First-principles data

Calculations on monoclinic Hf1 Si8 Ti3 Zr4 [Pm, No. 6] with DFT-PBE yield an average volume per atom of 17 Å^3/atom.

With DFT-PBE, we obtain for tetragonal Ge2 O6 Sn1 Ti1 [P4/mmm, No. 123] an average volume per atom of 13 Å^3/atom.

With r2SCAN+rVV10, we obtain for trigonal S2 Zr1 [P-3m1, No. 164] an average volume per atom of 23 Å^3/atom.

With RPBE, we obtain for Zn3SSeTe [P3m1] a m_e* of 0.10 m_e.

With MACE-MPA-0+D3(BJ) (machine-learned potential), we obtain for tetragonal Au4 Cs1 La1 O8 [I-4, No. 82] an average volume per atom of 15 Å^3/atom.

Measurements on unstrained Co1 Pt1 (CuAu type, P4/mmm) find a saturation moment per atom of 1 μB (0 K, ordered state). Calculations on cubic Co1 Pt1 [Pm-3m, No. 221] (lattice parameters set to CoFe values) with revTPSS yield a magnetization M of 1.0 μB/atom.

Calculations on a nanosheet of S3 Se1 W2 (+1.5% uniaxial strain along the shortest lattice vector) with DFT-PBE (remark: doubtful) yield an EA of 3.5 eV.

With DFT-PBE, we obtain for tetragonal Co1 Ir1 Ru1 [I4mm, No. 107] a theoretical VBM–CBM gap of 0.0 eV.

Calculations on CsTlBrF2 [Imm2] (+2% uniaxial strain along [001]) with MACE-MPA-0+D3(BJ) (machine-learned potential) yield an average volume per atom of 28 Å^3/atom.

Calculations on MgCuGe2O6 [R3] (at 6 GPa) with DFT-PBEsol yield a magnetization M of 0.1 μB/atom.

Measurements on unstrained AlP (zincblende, F-43m) find a smallest direct gap of 3.58 eV (300 K). Calculations on B3 AlP (biaxially strained by -1.6% in the (111) plane) with GW (G0W0 from PBE) yield a theoretical E_g (direct) of 4.019 eV.

Experiment gives O2 Si1 (phase not stated) a band gap of 9.0 eV (indirect). Calculations on hexagonal O2 Si1 [P6422, No. 181] with r2SCAN+rVV10 yield a theoretical VBM–CBM gap of 6.2 eV.

Calculations on tetragonal Ge1 O4 Si1 [I-4, No. 82] (+2.25% equibiaxial strain in (001), other strain components zero) with DFT (LDA) yield a strain energy per atom of 2.218 meV/atom and an avg. in-plane stress (+ = tension) of 1.063 GPa.

Calculations on wurtzite SiGe [P63mc] (+1.2% uniaxial strain along [11-20]) with Tersoff (force field) yield a strain energy per atom of 1.389 meV/atom and an applied uniaxial stress (σ > 0 for tension) of 1.762 GPa.

Calculations on cubic perovskite BaGeO3 with MACE-MPA-0 (machine-learned potential) yield an average volume per atom of 13 Å^3/atom.

Calculations on Ga2SeS [P-6m2] (-2% uniaxial strain along [1-100]) with optB88-vdW yield a theoretical E_g (direct) of 1.218 eV.

With DFT-PBEsol, we obtain for tetragonal Al1 C2 In1 Ti6 [P4/mmm, No. 123] an average volume per atom of 14 Å^3/atom.

Calculations on rhombohedral Al3 As4 Ga5 P4 [R3m, No. 160] (biaxially strained by +1% in the (10-10) plane) with MACE-MPA-0 (machine-learned potential) yield an average volume per atom of 22 Å^3/atom.

With DFT-PBEsol, we obtain for hexagonal Hf1 N4 Nb1 Ta2 [P-6m2, No. 187] (P-6m2 configuration, 20% heteroatomic pairs) a density of states within about 0.4 eV of the Fermi energy of 0.248 states/eV per atom and a total energy with respect to the P3m1 configuration with 20% unlike-atom pairs of 3.349 meV/atom.

Calculations on monoclinic In2 Pd1 Pt1 [C2/m, No. 12] with DFT-PBEsol yield a density of states within about 0.2 eV of the Fermi energy of 0.368 states/eV per atom and a mean Fermi velocity ⟨v_F⟩ of 7.971 10⁵ m/s.

Calculations on monoclinic Hf2 N2 O1 [C2/c, No. 15] (-3% equibiaxial strain in (001), other strain components zero) with DFT (r2SCAN) yield a strain energy per atom of 48.09 meV/atom and an avg. in-plane stress (+ = tension) of -21.69 GPa.

Calculations on monoclinic Cd1 In2 Mg1 O8 Sc2 [Pm, No. 6] with DFT-PBEsol yield a ρ_calc of 5.278 g/cm³, a mean nearest-neighbor separation of 2.056 Å, an a-axis length of 6.062 Å, a b-axis lattice constant of 3.426 Å, a cell parameter along the c axis of 9.076 Å and a lattice parameter β (conventional cell) of 102.8 deg.

With DFT (r2SCAN), we obtain for tetragonal O1 S1 Yb2 [P4/mmm, No. 123] (biaxially strained by -2% in the (001) plane) a strain energy per atom of 10.96 meV/atom and an avg. in-plane stress (+ = tension) of -5.231 GPa.

Calculations on Li2PbNAs [P4/mmm] (+0.5% biaxial strain in the (001) plane) with DFT (LDA) yield a theoretical VBM–CBM gap of 0.0 eV.

With DFT (r2SCAN), we obtain for Ti2Pt2GeSi [Pmn21] (+1% uniaxial strain along [010], other dimensions held) (remark: doubtful: the average over energy may be far from the value at the Fermi level itself, and can even change the other way) a density of states within about 0.4 eV of the Fermi energy of 0.389 states/eV per atom.

Calculations on trigonal S3 Se1 Sn1 W1 [P3m1, No. 156] (biaxially strained by +1% in the (0001) plane) with r2SCAN+D3(BJ) yield a perpendicular strain ε_⊥ along the (0001) normal of -0.381 %.

Calculations on trigonal Cd4 S3 Se1 [P3m1, No. 156] with DFT-PBE yield a ρ_calc of 4.792 g/cm³, a mean nearest-neighbor separation of 2.584 Å, an a-axis length of 4.245 Å, a cell parameter along the c axis of 13.87 Å and a ⟨d_NN⟩ (Cd site, 4-fold coordination) of 2.601 Å.

Measurements on unstrained Al4C3 (R-3m) find a volume of 11.42 Å³/atom (diffraction). Calculations on rhombohedral Al4C3 (biaxially strained by +0.8% in the (0001) plane) with DFT-PBE yield an average volume per atom of 12 Å^3/atom.

Experiment gives TiO2 (anatase, I41/amd) a hole mass of 0.8 m_e (298 K). With MS2, we obtain for TiO2 [P6222] (remark: doubtful) an orientationally averaged effective hole mass (harmonic average) of 1.770 m_e.

Calculations on monoclinic Ba1 Ga2 Ni2 O7 [C2/c, No. 15] with PBE+U yield a maximum site-projected spin moment of 2.050 μ_B.

In the lab, InGaP2 (alloy, F-43m) shows a highest zone-centre phonon of 372 cm⁻¹ (infrared transmission). Calculations on CuAu-ordered InGaP2 with MACE-MPA-0 (machine-learned potential) (remark: without LO-TO splitting) yield a highest phonon wavenumber at q = 0 (without LO–TO splitting) of 326 cm⁻¹.

With DFT-PBEsol, we obtain for corundum-type Rh2O3 (biaxially strained by +0.8% in the (0001) plane) a m_e* of 2.39 m_e.